First-principles data

Ba3Zr2O7 (I4/mmm); DFT-HSE06; calculated minimum direct band gap: 4.85 eV; calculated E_gap with SO coupling: 4.68 eV
Ni6ZrO8 (Fm-3m); DFT-r2SCAN; G: 59 GPa; elastic modulus: 160 GPa
ScHgCsTeSe2 (Cmcm, #63); HSEsol; E_f: -1.2 eV/atom
Si4BC4P (R3m, #160); r2SCAN+rVV10; density: 3.18 g cm⁻³; signed distance to the hull of all other phases (positive above): 63 meV/atom; cohesive energy of the solid: 6.29 eV/atom
CdSb2 (I4122, #98), temperature: 600, bands: hse06, carriers: holes, doping: 19; AMSET without the carriers' screening of phonons (r2SCAN's bands fitted to HSE06's, with spin-orbit coupling); polar optical phonon scattering rate of holes in the pure crystal at 600 K: 69.5 per ps; S (AMSET, p = 10¹⁹ cm⁻³, T = 600 K): 417 uV/K
NdLaCa2O4 (Imma, #74); DFT-r2SCAN (remark: 4f moments left out); net spin moment: 0.0 μ_B/atom
Cu3SeS2 (I-4m2); DFT-r2SCAN; E_f: -0.3 eV/atom
monoclinic zinc diarsenide, wavelength: 850, thickness: 600, diameter: 5, bias: 1.2, gap: HSE06, bands: hse06; AMSET (on HSE06's bands); electron mobility (μe) in the PD: 1060.5 cm2/V·s; μh (photodiode): 318.4 cm2/V·s
Mg5Sn3C2N10 (R-3m, #166); DFT-r2SCAN; E_f: -0.6 eV/atom
CaBa4Sb3O12 (Im-3m, #229), (321) slab; DFT-r2SCAN; surface formation energy: 0.8 J/m2
Dy4PbSb3 (Pm-3m); DFT-r2SCAN; volume: 30 Å³ per atom
chalcopyrite BeGeN2, (112) slab; r2SCAN+rVV10 (remark: may be polar); surface formation energy: 3.4 J/m2
Hf2ONCl2 (R3m, #160); r2SCAN, for the best-conducting or the mean polarisation; photon energy at which the interband ε2 reaches 1 for the best-conducting or the mean polarization: 0.83 eV; Epl of the lowest plasmon mode (best-conducting or average polarization): 0.80 eV
ramsdellite manganese dioxide; r2SCAN+U; volume: 10 Å³ per atom; vs experiment: volume 9.96 Å³/atom (diffraction)
NiSrBN (P4/nmm, #129); DFT-r2SCAN; density: 5.40 g cm⁻³; signed distance to the hull of all other phases (positive above): 29 meV/atom; cohesive energy of the solid: 5.19 eV/atom; D(EF): 0.08 per eV per atom
NiNa4O3 (C2/m, #12); r2SCAN+U; E_f: -1.2 eV/atom
BiSmO3 (R-3, #148), carriers: electrons; PBEsol, with HSE06's band energies; μe (best axis, full e–ph matrix elements): 72 cm2/V·s; basal-plane electron mobility (tetragonal, trigonal or hexagonal crystal): 30 cm2/V·s; mobility of electrons parallel to the crystallographic c axis: 72 cm2/V·s; μ(m*_DOS/m0)^(3/2) for electrons: 28 cm2/V·s; τm (electrons): 16 fs; thermopower magnitude at an electron density of 10¹⁸ cm⁻³ from the same model: 410 uV/K
Bi3Ir2CoHf3 (Imm2, #44), (101) slab, spin polarisation off; DFT-r2SCAN (remark: may be polar); surface formation energy: 1.6 J/m2
Nb4Sr3O9 (C2/m, #12); DFT-PBEsol; E_f: -2.7 eV/atom
Mo3AlO8 (P-1, #2); DFT-r2SCAN; E_f: -2.3 eV/atom
ordered MnGe0.25Si0.75 (P21, #4); DFT-r2SCAN; volume: 12 Å³ per atom
BeOsGe (Fdd2, #43), (001) slab; DFT-r2SCAN (remark: may be polar); surface formation energy: 2.1 J/m2
WRe (P4/nmm); DFT-r2SCAN; G: 161 GPa; elastic modulus: 417 GPa
VO2(B) (C2/m); DFT-r2SCAN; second-largest principal plasma energy ħω_p as a fraction of the largest: 0.34; total solar absorptance of a smooth, flat surface: 73 %; light transmittance τv of a layer of thickness 10 nm under daylight illumination: 78 %; −ε′/ε″ (633 nm): 0.00; reflectivity at 633 nm: 19 %; variation of reflectance R with polarisation at 633 nm: 27 points